First-principles data

formula	space group	experimental value	functional	result
CsCl-type HoRh	-	volume = 19.44 Å³/atom (diffraction)	BLYP	atomic volume 20.7 Å³/atom
NdFeO3	Pnma	volume = 11.82 Å³/atom (293 K, diffraction)	PBE+D3	atomic volume 11.9 Å³/atom
6H-B Ba3NiSb2O9	-	-	HSE06+D3	calculated E_gap 2.69 eV
pyrite-type MnS2	-	formation enthalpy = -53.5 kcal/mol, or -0.773 eV/atom (298 K)	OFR2	formation energy -0.50 eV/atom